| formula | symmetry | case | theory | result | experimental value |
|---|---|---|---|---|---|
| cubic CaCu₄In | F4̄3m | at 4 GPa | r²SCAN | a-axis lattice constant 7.106 Å; ρ 7.572 g cm⁻³; average nearest-neighbor distance 2.648 Å; distance from indium to the closest atom in its first coordination shell 2.945 Å; longest In–neighbour distance in the first coordination sphere 3.077 Å; volumetric strain -3.717 % | - |
| tetragonal V₈Cr | I4/mmm | - | PBEsol | a-axis lattice constant 8.832 Å; lattice parameter c 2.935 Å; ρ 6.665 g cm⁻³; average nearest-neighbor distance 2.525 Å | - |
| Cu3POSe3 | Cm | - | r²SCAN | a-axis lattice constant 8.209 Å; b lattice parameter 7.453 Å; lattice parameter c 6.353 Å; ρ 5.224 g cm⁻³; average nearest-neighbor distance 2.071 Å; angle β between the conventional lattice vectors a and c 129.1 deg | - |
| Pt7Ni4 | P-1 | - | r²SCAN | a-axis lattice constant 4.631 Å; b lattice parameter 4.709 Å; lattice parameter c 7.164 Å; ρ 17.33 g cm⁻³; average nearest-neighbor distance 2.650 Å | - |
| orthorhombic Ga₆AlPSb₆ | Imm2 | -3% biaxial strain in the (001) plane | HSE06 | a-axis lattice constant 4.147 Å; b lattice parameter 29.04 Å; lattice parameter c 6.184 Å; ρ 5.382 g cm⁻³; average nearest-neighbor distance 2.547 Å; distance from phosphorus to the closest atom in its first coordination shell 2.379 Å | - |
| monoclinic Si₂CO₆ | C2 | +1.5% biaxial strain in the (001) plane | PBEsol | a-axis lattice constant 7.683 Å; b lattice parameter 4.915 Å; lattice parameter c 5.049 Å; ρ 2.860 g cm⁻³; average nearest-neighbor distance 1.490 Å; distance from carbon to the closest atom in its first coordination shell 1.390 Å | - |
| monoclinic C₂H₆Zn | P2₁/c | at 2 GPa | r²SCAN+D3(BJ) | a-axis lattice constant 6.491 Å; b lattice parameter 6.749 Å; lattice parameter c 7.504 Å; ρ 2.189 g cm⁻³; average nearest-neighbor distance 1.183 Å; distance from zinc to the closest atom in its first coordination shell 1.924 Å | - |
| hexagonal Ta₄SnC₂As | P6̄m2 | +0.8% biaxial strain in the (0001) plane | r²SCAN | a-axis lattice constant 3.326 Å; lattice parameter c 12.59 Å; ρ 12.96 g cm⁻³; average nearest-neighbor distance 2.359 Å; distance from arsenic to the closest atom in its first coordination shell 2.653 Å; longest As–neighbour distance in the first coordination sphere 2.653 Å | - |
| zircon-type lutetium vanadate | - | +3% biaxial strain in the (001) plane | HSE06 | a-axis lattice constant 7.265 Å; lattice parameter c 6.132 Å; ρ 5.950 g cm⁻³; average nearest-neighbor distance 1.813 Å; distance from oxygen to the closest atom in its first coordination shell 1.704 Å; longest O–neighbour distance in the first coordination sphere 1.704 Å | LuVO4 (zircon-type, I41/amd): density = 6.266 g/cm³ (single crystal, 296 K, X-ray density, single-crystal X-ray diffraction); unstrained LuVO4 (I41/amd): a = 7.027, c = 6.231 Å (295 K, powder XRD) |
| Al3N2As | I-4m2 | - | r²SCAN | a-axis lattice constant 3.433 Å; lattice parameter c 13.91 Å; ρ 3.725 g cm⁻³; average nearest-neighbor distance 2.020 Å; distance from arsenic to the closest atom in its first coordination shell 2.337 Å; longest As–neighbour distance in the first coordination sphere 2.337 Å | - |
| willemite-II Si3N4 | I-43d | - | PBEsol | a-axis lattice constant 6.457 Å; ρ 3.462 g cm⁻³; average nearest-neighbor distance 1.748 Å; distance from silicon to the closest atom in its first coordination shell 1.748 Å; longest Si–neighbour distance in the first coordination sphere 1.748 Å | Si3N4 (phase not stated): density = 3.2 g/cm³ (fiber) |
| rhombohedral La₂PbI₂ | R3̄m | -1% biaxial strain in the (001) plane | HSE06+D3 | a-axis lattice constant 4.607 Å; lattice parameter c 32.99 Å; ρ 6.070 g cm⁻³; average nearest-neighbor distance 3.252 Å; distance from lanthanum to the closest atom in its first coordination shell 3.216 Å; longest La–neighbour distance in the first coordination sphere 3.307 Å | - |
| monoclinic Se₂S | P2₁ | -1.2% biaxial strain in the (001) plane | HSE06+D3 | a-axis lattice constant 4.325 Å; b lattice parameter 8.584 Å; lattice parameter c 4.701 Å; ρ 3.616 g cm⁻³; average nearest-neighbor distance 2.201 Å; distance from selenium to the closest atom in its first coordination shell 2.200 Å | - |
| trigonal Mn₆CN₂ | P3̄1m | at 15 GPa | PBEsol | a-axis lattice constant 4.634 Å; lattice parameter c 4.280 Å; ρ 7.714 g cm⁻³; average nearest-neighbor distance 1.882 Å; distance from manganese to the closest atom in its first coordination shell 1.880 Å; longest Mn–neighbour distance in the first coordination sphere 1.893 Å | - |
| trigonal Pb₅CdSe₆ | P3̄m1 | at 2 GPa | HSE06 | a-axis lattice constant 4.258 Å; lattice parameter c 20.83 Å; ρ 8.239 g cm⁻³; average nearest-neighbor distance 2.994 Å; mean bond length between the Se site and its 6 nearest neighbours 3.011 Å | - |
| orthorhombic Mn₂Al₃Ga₃ | C222 | +1.2% biaxial strain in the (001) plane | PBEsol | a-axis lattice constant 5.336 Å; b lattice parameter 8.007 Å; lattice parameter c 5.234 Å; ρ 5.939 g cm⁻³; average nearest-neighbor distance 2.609 Å; distance from manganese to the closest atom in its first coordination shell 2.602 Å | - |